DFT results

[phonons at Γ and the response to a field (r2SCAN)] Tl2CuZnScTe4 (space group R3m), temperature: 600, bands: hse06, carriers: holes, doping: 19: static permittivity entered in the AMSET transport calculation = 22.6, effective polar-mode energy Epo = 14 meV
[r2SCAN with the coupling to phonons] Sc2NbMo2C4H (space group R3m), spin-orbit: if heavy: electronic heat capacity coefficient calculated with r2SCAN, after any correction for spin-orbit interaction = 11.83 mJ/(mol K²)
[HSE06 with spin-orbit coupling] HgAlSbTe (space group Pmm2, #25): Rashba character of the spin texture around the valence band maximum in HSE06 = 79 %
[DFT (r2SCAN)] ordered Ga0.5Al1.5Se3 (space group P6, #168): shear modulus = 6 GPa, Young's modulus = 15 GPa
[DFT (r2SCAN)] rock-salt magnesium monoxide: r2SCAN phonon thermal conductivity in the a direction at 300 K from Boltzmann transport theory = 58.11 W/m-K, lattice thermal conductivity along the b axis at 300 K (BTE, r2SCAN) = 58.11 W/m-K, κL along c at 300 K (r2SCAN-BTE) = 58.11 W/m-K, r2SCAN BTE mean free path Λ50 at 50% thermal conductivity accumulation at 300 K = 42.9 nm, isotope-pure κph at T = 300 K, averaged over directions (BTE, r2SCAN) = 66.25 W/m-K, fractional four-phonon contribution to the inverse lifetime of heat-carrying phonons at 300 K from Boltzmann transport theory at the r2SCAN level = 10.0 %; vs expt.: thermal conductivity = 36 W/(m K) (cubic), thermal conductivity = 52 W/(m K) (300 K, handbook value)
[Boltzmann equation in r2SCAN+U] Cu2Ta3NbO11 (space group Cc, #9), temperature: 300: isotropically averaged lattice contribution to the thermal conductivity at 300 K (DFT+U, r2SCAN functional) = 2.12 W/m-K, r2SCAN+U average phonon linewidth-to-frequency ratio at 300 K = 3.1 %, wave-like tunneling fraction of the lattice thermal conductivity at 300 K from the Boltzmann transport equation with r2SCAN+U = 32.18 %
[DFT (r2SCAN)] ordered Pd2OBr0.5Cl1.5 (space group Imm2, #44): bulk modulus B = 55 GPa
[hybrid DFT (HSE06)] MgPdO3 (space group C2/m): calculated direct band gap = 3.23 eV
[DFT (r2SCAN)] thallium iodate (space group R3m, #160): magnetization M = 0.00 μB/atom
[DFT (r2SCAN)] Ti4MoAl (space group P3m1, #156): ρ = 5.26 g cm⁻³, energy relative to the most stable decomposition products = 39 meV per atom, E_coh = 4.85 eV atom⁻¹, electronic DOS g(EF) = 0.60 per eV per atom
[Boltzmann equation in PET-OMat, on a structure that the potential relaxed and DFT didn't] Pb2MnO4 (space group Pbam, #55), temperature: 300: wave-like tunneling fraction of κL at 300 K from the Boltzmann transport equation with a machine learning potential = 17.00 %, Γ_4ph/Γ_total of heat-carrying modes (300 K, BTE, ML potential) = 14.0 %, phonon mean free path at 50% cumulative lattice thermal conductivity at 300 K (BTE, machine-learning potential) = 6.3 nm, lattice thermal conductivity κa at 300 K (Boltzmann transport, ML potential) = 1.43 W/m-K, MLIP-based phonon thermal conductivity in the b direction at 300 K from Boltzmann transport theory = 1.34 W/m-K, c-axis κ_lat at 300 K from Boltzmann transport with a machine-learned force field = 3.09 W/m-K
[strained cells' stresses (r2SCAN+rVV10)] Sr2HfSe4 (space group Pbam, #55), temperature: 900, bands: hse06, carriers: electrons, doping: 19: longitudinal elastic constant cl (input to AMSET) = 87 GPa